Simulation summary

GaAlN2 (No. 156), -1% biaxial strain parallel to (0001) by PBE+D3(BJ) → mean electron mass 0.25 electron masses
Ge2STe (No. 6), -0.8% biaxial strain parallel to (100) by GGA-PBE → lattice constant a 4.396 Å, lattice constant b 3.972 Å, lattice constant c 5.973 Å, density 4.891 g/cm³, mean distance to the nearest neighbour 2.560 Å, shortest distance from Te to its first shell of neighbours 2.836 Å
Al3P2As (No. 44), -2.25% strain along [001], no Poisson relaxation by HSE06@PBE → calculated smallest direct gap 2.245 eV
Ru3Co2Al5 (P2/m) by SevenNet-0 (machine-learned potential) → lowest optical phonon at the zone centre (negative if imaginary) 92.52 cm⁻¹
Cd4S3Se (C2/m), -1.5% biaxial strain in the (001) plane, other dimensions held by r²SCAN → mean in-plane stress, positive in tension -3.003 GPa
rock-salt InN (Fm-3m) by r²SCAN → shear modulus (Hill average) 111.0 GPa, Young's modulus (Hill average) 278.5 GPa, elastic constant C11 298.9 GPa, elastic constant C12 134.3 GPa, elastic constant C44 135.6 GPa
Ge2SnN4 (R3m) by PET-OMat-S (machine-learned potential) → volume 11 Å³ per atom
Li2TaSbO6 (No. 146) by PBE0@PBE → calculated smallest direct gap 5.600 eV
Cu2ZnSnSe4 (No. 121) by WC → volume 23 Å³ per atom [expt.: volume = 22.93 Å³/atom (diffraction)]
layered LiMoO2 (R-3m) by GGA-PBE → density of states at the Fermi level 0.235 states/eV per atom, mean Fermi velocity 7.431 10⁵ m/s
NbMoRu2 (No. 123) by MS2 → density of states within about 0.2 eV of the Fermi level 1.073 states/eV per atom
RbGaCuP2 (No. 115) by PET-MAD-S 1.6 (machine-learned potential) → volume 25 Å³ per atom
Pb3SnTe4 (P4/mmm), +2.4% biaxial strain in the (001) plane by GGA-PBE → mean electron mass 0.14 electron masses
Cs2SnCl6 (No. 225) by GW (G₀W₀@PBE) → calculated smallest direct gap 4.909 eV [expt.: band gap = 3.9 eV (vacancy-ordered double perovskite)]
InGa2Al3As6 (No. 8) by GGA-PBEsol → hole mass (harmonic mean over directions) 0.144 m_e
bcc Ni by LDA → volume 10 Å³ per atom [expt.: Ni (Fm-3m): volume = 10.94 Å³/atom (293 K, diffraction)]
HfTa5C6 (P-3m1) by revTPSS (remark: doubtful: it includes the strain energy of another functional's geometry) → energy of formation -0.8 eV per atom
BiBr (C2/m) by PET-OMAD-S+D3(BJ) (machine-learned potential) → lowest optical phonon at the zone centre (negative if imaginary) 25.30 cm⁻¹
CsMo2O6 (No. 227) by GGA-PBE → calculated band gap 0.0 eV
RuMn (No. 221) by PET-OMat-S (machine-learned potential) → shear modulus (Hill average) 104.3 GPa, Young's modulus (Hill average) 271.1 GPa, elastic constant C11 311.8 GPa, elastic constant C12 182.0 GPa, elastic constant C44 143.4 GPa, Poisson's ratio (Hill average) 0.299
Hf2N2S (P63/mmc) by GGA-PBE → volume 14 Å³ per atom
SrCo2As2 (I4/mmm) by GGA-PBE → volume 18 Å³ per atom
Mn3S2Se (No. 119), -3.6% biaxial strain in (001), no Poisson relaxation by LDA (remark: not the ground state) → net moment 2.4 μB per atom
paraelectric hexagonal YGaO3, P = 3 GPa by GGA-PBEsol → calculated band gap 2.7 eV